Simulation summary

erbium manganese germanide (ErMn2Ge2) [I4/mmm, tetragonal] / r2SCAN (remark: 4f moments left out) / site magnetic moment (max.) 3.48 μB / μ_0M_s 0.00 T / magnitude of the spin polarization at the Fermi level 0.00 % / ferromagnetic stabilization energy relative to the lowest competing magnetic order -50 meV per magnetic atom [expt.: ordered moment = 6.81 μB (polycrystal, for Er, 1.8 K, neutron powder diffraction)]
LaPt2Ge2 [P4/nmm], no spin / r2SCAN / volume per atom 19.5 Å3/atom
As2In2ORb2 [C2/m, monoclinic] / HSE06 / calculated Eg^dir 1.60 eV
Mn2Pd3Sn intermetallic [C2/m, monoclinic], (101)-oriented surface / r2SCAN / surface energy per unit area 1.33 J m-2